Simulation summary

With vdW-DF2, we obtain for Ni3Cu7 (C2/m) a calculated band gap of 0.0 eV. With PBEsol+D3(BJ), we obtain for stannite Cu2HgSiTe4 (I-42m) (-2% uniaxial strain along [100]) a calculated band gap of 0.0 eV. Calculations on ZnSnSeTe (P3m1) with N12 yield a calculated band gap of 0.0 eV. Calculations on MnFeZn4 (Immm) (+3.38% shear strain between [100] and [001]) with hybrid DFT (HSE06) yield a calculated band gap of 0.0 eV. With evGW0@r2SCAN, we obtain for W2MoSe6 (P-6m2) a calculated band gap of 1.5 eV. Calculations on matlockite-type BiOBr (-1.5% biaxial strain in the (001) plane) with mTASK yield a calculated band gap of 3.8 eV. Experiment gives unstrained BiOBr (P4/nmm) a band gap of 2.65 eV (powder, diffuse-reflectance absorption edge). Calculations on Pb2RuBiO6 (Fm-3m) with HSE03 yield a calculated band gap of 0.6 eV. Calculations on Ni9ZnBi2 (P4/mmm) with MS0 yield a calculated band gap of 0.0 eV. Calculations on Ti5V2 (I4/mmm) with DFT (r2SCAN) yield a calculated band gap of 0.0 eV. With PBEsol+SOC, we obtain for Pt4Al5Ge (Cmmm) a calculated band gap of 0.0 eV. Calculations on Mg2PbHg4Te7 (R3m) with M06-HF yield a calculated band gap of 5.4 eV. Calculations on antiperovskite Sc3InN (+2.4% biaxial strain in the (111) plane) with LAK yield a calculated band gap of 0.0 eV. With hybrid DFT (HSE06), we obtain for Cd2Hg3S5 (R3m) (+2.4% uniaxial strain along [1-100]) a calculated band gap of 0.9 eV. With MVS, we obtain for LaPdIn2Si (I4mm) a calculated band gap of 0.0 eV. With DFT (r2SCAN), we obtain for Ba2Pb4HfO8 (I4/mmm) (at 6 GPa) a calculated band gap of 1.2 eV. Calculations on PtCo2CuRuAl5 (Cm) (-3% uniaxial strain along [010]) with DFT (r2SCAN) yield a calculated band gap of 0.0 eV. Calculations on SnGeSi6 (I-4) (+1.2% biaxial strain in the (100) plane) with hybrid DFT (HSE06) yield a calculated band gap of 0.9 eV. Calculations on La4Ge2SSe (P2/m) with hybrid DFT (HSE06) yield a calculated band gap of 0.0 eV. Calculations on Ag2Cr3NbS8 (R-3m) (spins parallel) with hybrid DFT (HSE06) yield a calculated band gap of 0.0 eV. With RS-DDH, we obtain for C6H8O5 (P2/c) (at 4 GPa) a calculated band gap of 4.8 eV. With M06-HF, we obtain for Sr2CuAuO4 (C2/m) a calculated band gap of 9.0 eV. With DFT (r2SCAN), we obtain for Cd4La3LuPd8 (R-3m) a calculated band gap of 0.0 eV. With M05-2X, we obtain for Cd3Zn3Se5Te (P3m1) (+1.6% biaxial strain in the (0001) plane, other dimensions held) a calculated band gap of 3.7 eV. Calculations on FeIr2Zn (R-3m) (spins parallel) with DFT (PBEsol) yield a calculated band gap of 0.0 eV. With rev-vdW-DF2, we obtain for C4H4N8O2 (P2_1/c) (at 3 GPa) a calculated band gap of 2.0 eV. With HSE12s, we obtain for RuAl2 (Fm-3m) a calculated band gap of 0.0 eV. Experiment gives RuAl2 (Fddd) a band gap of 0.3 eV (polycrystal, 95% dense, Arrhenius fit of resistivity above 500 K). Calculations on Re2MoSe4Te2 (P3m1) with DFT (r2SCAN) yield a calculated band gap of 0.0 eV. With hybrid DFT (HSE06), we obtain for Cd5PbS5Te (P3m1) a calculated band gap of 0.9 eV. With hybrid DFT (HSE06), we obtain for In3Ag2Co2Sb3 (P3m1) (at 2 GPa) a calculated band gap of 0.0 eV. Calculations on CuCNO (P6_3mc) with hybrid DFT (HSE06) yield a calculated band gap of 3.3 eV. With rev-vdW-DF2, we obtain for ZrNAt (Pmmn) a calculated band gap of 0.7 eV. With HISS, we obtain for MgPt5Sn (P4/mmm) a calculated band gap of 0.0 eV.